Simulation summary

DD-r²SCANH with spin-orbit coupling gives AgGa2AsSe2 [I-4m2, No. 119] a computed VBM–CBM gap of 0.89 eV.
r²SCAN predicts that Lu2MgTe4 [Fd-3m, No. 227] has a computed VBM–CBM gap of 1.10 eV.
evGW0 gives Au2GeO3 [P212121] a computed VBM–CBM gap of 1.70 eV.
HSE gives SrMgP2O7 [P2_1/c, No. 14] a computed VBM–CBM gap of 7.39 eV.
HSE gives ordered Mg0.5Cd0.5SiP2 [I-4, No. 82] a computed VBM–CBM gap of 2.09 eV.
GGA-PBEsol predicts that Ca3Ti2O7 [Cmc21] has a computed VBM–CBM gap of 2.53 eV. Experiment gives it a band gap of 3.94 eV (single crystal, 300 K, optical absorption).
HSE predicts that ordered RbMg0.5Zn0.5F3 [P4/mmm, No. 123] has a computed VBM–CBM gap of 7.67 eV.
r²SCAN gives MoCoPt2 [P4/mmm] a computed VBM–CBM gap of 0.00 eV.
HSE predicts that Ca4ZnSe5 [R3m, No. 160] has a computed VBM–CBM gap of 2.51 eV.
r²SCAN gives ZnAlSbS [R3m] a computed VBM–CBM gap of 0.26 eV.
GW (G₀W₀@r²SCAN) predicts that LiCaN [Pnma, No. 62] has a computed VBM–CBM gap of 2.62 eV.
HSE gives BaSrCaMoO6 [F-43m, No. 216] a computed VBM–CBM gap of 3.44 eV.
DD-r²SCANH with spin-orbit coupling gives Bi3TaO7 [C222_1, No. 20] a computed VBM–CBM gap of 3.38 eV.
r²SCAN gives TcSi [P2_13, No. 198] a computed VBM–CBM gap of 0.00 eV.
HSE gives Ca7Ti8SnO24 [Cm, No. 8] (no spin) a computed VBM–CBM gap of 2.58 eV.
HSE gives GdCrB4 [Pbam, No. 55] a computed VBM–CBM gap of 0.00 eV.
r²SCAN+rVV10 predicts that NaSn(HPO4)F [Pnma] has a computed VBM–CBM gap of 3.79 eV.
r²SCAN predicts that PrIr2Ga2 [P4/nmm, No. 129] (remark: 4f levels left out) has a computed VBM–CBM gap of 0.00 eV.
DD-RSH-CAM with spin-orbit coupling predicts that Sr2Bi2O2S3 [C2/m, No. 12] has a computed VBM–CBM gap of 1.86 eV.
HSE predicts that MgB2C2 [Pnnm, No. 58] has a computed VBM–CBM gap of 2.24 eV.
r²SCANh predicts that rutile TiO2 [P42/mnm] has a computed VBM–CBM gap of 3.10 eV. Measurements on it find a band gap of 3.05 eV (rutile, 298 K).
DD-RSH-CAM with spin-orbit coupling gives CsBiO2 [C2/c, No. 15] a computed VBM–CBM gap of 4.59 eV.
HSE06+D3 predicts that BiSbTe2S [R3m, No. 160] has a computed VBM–CBM gap of 0.38 eV.
GGA-PBEsol gives HfTa2C3 [P-3m1] a computed VBM–CBM gap of 0.00 eV.